anatase hafnium oxide; rVV10; cell volume per atom: 14.3 A^3/atom [experiment: HfO2 (P21/c): volume = 11.53 Å³/atom (diffraction)]
orthorhombic HfO4Sn [Cmmm], at p = 7.5 GPa; GW (G0W0@PBE); calculated direct gap E_g,dir: 4.291 eV
monoclinic ordered Si2.5Ge0.5N4 [Pm]; DFT-r2SCAN; cell volume per atom: 10.7 A^3/atom
cubic BrNaO3 [P213], with the lattice vectors of NaO3Cl; DFT-PBEsol (remark: without LO-TO splitting); maximum zone-center phonon frequency (no LO-TO splitting): 806 1/cm
rhombohedral CSTa2 [R-3m]; PET-OMAD-S (machine-learned potential); bulk modulus K: 203 GPa
orthorhombic HfSi4TaTi2 [Pmmm]; LDA+SOC; DOS near E_F (about ±0.2 eV): 0.568 states/eV per atom
MgMnSe2 [P-4m2]; DFT (LDA); cell volume per atom: 24.0 A^3/atom
rhombohedral bismuth sulfide (Bi2S3) [R-3m], (0001) plane strained biaxially by -0.75%; r2SCAN+D4; strain energy E_s: 1.049 meV per atom; mean in-plane stress (negative in compression): -0.799 GPa
PbRuN2 [R3m]; rev-vdW-DF2; a: 3.268 Å; unit-cell parameter c: 20.53 Å; ρ_calc: 8.820 g/cm³; mean distance to the closest neighbouring atom: 2.009 Å
tetragonal InNi6Sn [P4/mmm]; MACE-MPA-0 (machine-learned potential); formation energy from the elements: -0.12 eV atom⁻¹
orthorhombic AlCl2CrO2 [Pmm2], [010] axis strained uniaxially by -1.5%; SCAN; net magnetization: 0.50 μ_B/atom
trigonal MoSSe [P-3m1]; rev-vdW-DF2 (remark: without LO-TO splitting); maximum zone-center phonon frequency (no LO-TO splitting): 383 1/cm [experiment: MoSSe (Janus 2H-type monolayer, P3m1): highest zone-centre phonon = 444 cm⁻¹ (monolayer, 10 K, Raman)]